DFT results

Measurements on TaN (P6/mmm) find a volume of 11.31 Å³/atom (diffraction). According to SCAN, cubic TaN (Pm-3m, #221) has a volume of 12 Å³ per atom.
At the DFT-HSE06 level, tetragonal Cu<sub>2</sub>LaBaGe<sub>2</sub> (P4mm, #99) shows a volume of 24 Å³ per atom.
According to revTPSS, tetragonal IrLaCaSr<sub>2</sub> (P4/mmm, #123) has a volume of 40 Å³ per atom.
At the DFT-PBEsol level, tetragonal FeSc<sub>2</sub>Mg<sub>3</sub> (P4/mmm, #123) shows a volume of 20 Å³ per atom.
At the vdW-DF3-opt2 level, monoclinic Nb<sub>2</sub>PdS<sub>6</sub> (C2/m, #12) shows a volume of 19 Å³ per atom.
At the SCAN level, CsCl-type AlRh shows a volume of 13 Å³ per atom.
At the rev-vdW-DF2 level, orthorhombic Zn<sub>3</sub>Mg<sub>2</sub>O<sub>5</sub> (Imm2, #44) shows a volume of 12 Å³ per atom.
At the HSE06+D3(BJ) level, orthorhombic Zr<sub>3</sub>SeS (Cmcm, #63) shows a volume of 19 Å³ per atom.
According to PET-OMAD-S+D3(BJ) (machine-learned potential), rhombohedral TiLi<sub>2</sub>I<sub>6</sub> (R-3, #148) has a volume of 28 Å³ per atom.
At the PBEsol+D3(BJ) level, Cs3KAu2As2 (Pm) shows a volume of 31 Å³ per atom.
According to SevenNet-0 (machine-learned potential), monoclinic Ni<sub>2</sub>Pt<sub>2</sub>V (C2/m, #12) (remark: doubtful: it relaxed to a cell whose proportions differ from the given one's by over 8%) has a volume of 13 Å³ per atom.
At the DFT-r2SCAN level, tetragonal PbScAgO<sub>4</sub> (I-4, #82) shows a volume of 19 Å³ per atom.
At the HSEsol+SOC level, PtNiSi (P4/nmm) shows a volume of 12 Å³ per atom.
According to DFT-r2SCAN, Hg3AsClI2 (Pm, no. 6) has a volume of 34 Å³ per atom.
At the B3PW91 level, orthorhombic Al<sub>2</sub>Fe (Fddd, #70) shows a volume of 12 Å³ per atom.
At the DFT-r2SCAN level, trigonal Al<sub>3</sub>Ag<sub>2</sub> (P-3m1, #164) shows a volume of 18 Å³ per atom.
When ZnSiO3 (C2/c) is measured, the volume is 11.05 Å³/atom (diffraction). According to PET-MAD-S 1.6 (machine-learned potential), ilmenite-type ZnSiO<sub>3</sub> has a volume of 9 Å³ per atom.
At the TM level, tetragonal KMg<sub>4</sub>SbBi<sub>2</sub> (P4/mmm, #123) (uniaxially strained by +1.6% along [001]) shows a volume of 30 Å³ per atom.
According to HSE12+SOC, trigonal ZrAgKF<sub>6</sub> (P312, #149) (at 10 GPa) has a volume of 15 Å³ per atom.
In the lab, unstrained Si3N4 (P31c) shows a volume of 10.49 Å³/atom (diffraction). At the GFN1-xTB (tight binding) level, alpha-Si3N4 (P31c) (+4.5% biaxial strain in the (11-20) plane) shows a volume of 12 Å³ per atom.
At the DFT-HSE06 level, cubic Al<sub>4</sub>NbLu (F-43m, #216) shows a volume of 17 Å³ per atom.
At the PET-MAD-S 1.6 (machine-learned potential) level, Sc2TiN2 (R-3m) shows a volume of 13 Å³ per atom.
At the AM05 level, Ba2RhVO6 (Fm-3m) shows a volume of 12 Å³ per atom.
At the PET-OMAD-S (machine-learned potential) level, tetragonal Mg<sub>2</sub>Li<sub>2</sub>AsP (P-4m2, #115) (2/2 superlattice) shows a volume of 19 Å³ per atom.
According to DFT-r2SCAN, monoclinic SnCa<sub>2</sub>Te<sub>3</sub> (C2/m, #12) has a volume of 33 Å³ per atom.
According to r2SCAN+rVV10, rhombohedral Zn<sub>4</sub>CdO<sub>5</sub> (R3m, #160) (under biaxial strain of +1% in the (0001) plane) has a volume of 13 Å³ per atom.
According to MACE-MPA-0+D3(BJ) (machine-learned potential), orthorhombic Cd<sub>3</sub>MgS<sub>2</sub>Se<sub>2</sub> (Fmm2, #42) has a volume of 26 Å³ per atom.
At the optB88-vdW level, rhombohedral GaAl<sub>2</sub>N<sub>3</sub> (R3, #146) shows a volume of 11 Å³ per atom.
As measured, unstrained TiN (Fm-3m) has a volume of 9.49 Å³/atom (diffraction). According to DFT-r2SCAN, rock-salt TiN (Fm-3m) (+2.4% biaxial strain in the (111) plane) has a volume of 10 Å³ per atom.
According to DFT-r2SCAN, rhombohedral Al<sub>2</sub>In<sub>3</sub>P<sub>2</sub>As<sub>3</sub> (R3m, #160) has a volume of 25 Å³ per atom.
At the DFT-PBEsol level, monoclinic Al<sub>3</sub>InAsSb<sub>3</sub> (Cm, #8) shows a volume of 29 Å³ per atom.
At the DFT-PBEsol level, orthorhombic AgCdAu<sub>6</sub> (Cmmm, #65) shows a volume of 17 Å³ per atom.